monoclinic lanthanum yttrium oxide (La3Y5O12) (Pm)
functional: DFT-HSE06
energy of mixing from Y2O3 and La2O3 in the Pnma structure: 24.57 meV/atom

tetragonal copper cadmium tin telluride (Cu2CdSnTe4) (I-42m), point defect Ge(Cd), 1-in-4 replacement
functional: DFT-HSE06
remark: doubtful: the result may have an error that comes from the set-up or the analysis
calculated widest gap near the Fermi level: 0.222 eV
calculated gap between filled and empty levels: 0.222 eV

monoclinic ordered HgAl1.5Ga0.5Se2Te2 (C2)
functional: GAM
calculated band gap: 1.0 eV

monoclinic hafnium molybdenum carbide (Hf2Mo2C3) (C2/m), (001) surface, 15.6 Å thin film
functional: DFT-PBEsol
density of states within about 0.2 eV of the Fermi level: 0.508 states/eV per atom

trigonal vanadium molybdenum carbide (VMoC) (P3m1)
functional: SevenNet-l3i5 (machine-learned potential)
elastic constant C44: 72.77 GPa
Poisson's ratio (Hill average): 0.341

hexagonal Mn (P6_3/mmc)
functional: DFT-HSE06
calculated band gap: 0.0 eV
experimental value: Mn (P4132): band gap = 0 eV (a metal, no gap)

β-CaB4O7, point defect Ga(B) (site 2 of 2), 1-in-16 replacement
functional: DFT-HSE06
lattice constant a: 10.78 Å
lattice constant b: 4.403 Å
lattice constant c: 4.239 Å
mean distance from the doped site to its 4 nearest neighbours: 1.791 Å
change in volume per atom: 3.751 %

tetragonal Mg-Nb-In compound Mg2NbIn (P4/mmm)
functional: r²SCAN+SOC
density of states within about 0.4 eV of the Fermi level: 0.360 states/eV per atom